Within DFT-HSE06, the (10-10) surface of Cs2PbF6 (space group P-3m1) (slab thickness = 11.1 Å) is found to have an ionization potential of 8.79 eV.

The (110) surface of MgGeN2 (space group I-42d) (slab thickness = 5.0 Å) was studied in rMS-RPBEl, where its ionization potential equals 4.92 eV.

The (100) surface of CdSe (space group Pmmn) (slab thickness = 4.3 Å) was studied in DFT-PBEsol, where its ionization potential equals 5.90 eV. Experiment gives CdSe (P63mc) an ionisation energy of 6.62 eV (photoemission).

The (010) surface of Zn5S2SeTe2 (space group Cm) (8.1 Å film) was studied in DFT (LDA), where its ionization potential equals 5.85 eV.

An ultrathin sheet of BiAsSe3 was studied in WC, where its ionization potential equals 5.58 eV.

Within vdW-DF2, the (11-20) surface of ordered In0.5Al0.5P0.5Sb0.5 (space group P3m1) (slab thickness = 6.4 Å) is found to have an ionization potential of 5.17 eV.

An ultrathin sheet of RhClI2 (space group C2/m) (1 monolayer) was studied in MS0, where its ionization potential equals 6.09 eV.

The (010) surface of Ga2Ge2O7 (space group P21/c) (4.9 Å film) was studied in DFT-PBEsol, where its ionization potential equals 7.69 eV.

Within r2SCAN+D3(BJ), an ultrathin sheet of ordered Hf0.5Zr0.5S1.25Te0.75 (space group Pm) (1 monolayer) is found to have an ionization potential of 5.14 eV.

The (10-11) surface of AgAsO3 (space group R-3) (slab thickness = 12.4 Å) was studied in TASK, where its ionization potential equals 6.37 eV.

The (010) surface of Cd2HgS3 (space group Cmc21) (slab thickness = 3.6 Å) was studied in DFT-HSE06, where its ionization potential equals 6.18 eV.

Within TM, the (110) surface of FrCuAs (space group C2/m) (slab thickness = 11.9 Å) is found to have an ionization potential of 3.71 eV.